Computed values

YCd₂SbO₆ (R3, no. 146), keeping the Cd₂YBiO₆ lattice by r2SCAN → average nearest-neighbor distance ⟨d_NN⟩ 2.096 angstrom, ⟨d_NN⟩ (Sb site, 6-fold coordination) 2.025 angstrom
β-indium(II) selenide (P6₃/mmc, no. 194), uniaxially strained by -1% along [112̄0] by RS-DDH → calculated direct band gap 1.347 eV; vs measured: unstrained InSe (P63/mmc): band gap 1.28 eV